Simulation summary

According to GGA-PBEsol, Lu2 Po6 Rb3 Sc1 [C2/m, no. 12] (remark: doubtful: it relaxed to a cell whose proportions differ from the given one's by over 8%) has a longitudinal acoustic velocity (polycrystalline average) of 2.620 km s⁻¹, a vt (polycrystal) of 1.505 km s⁻¹ and a Debye temperature from elastic constants of 149.6 K.

According to LDA, cubic BaZrO3 has a longitudinal acoustic velocity (polycrystalline average) of 6.978 km s⁻¹, a vt (polycrystal) of 4.010 km s⁻¹ and a Debye temperature from elastic constants of 546.7 K. Experiment gives it a Debye temperature of 544 K (from elastic constants, ultrasonic pulse echo).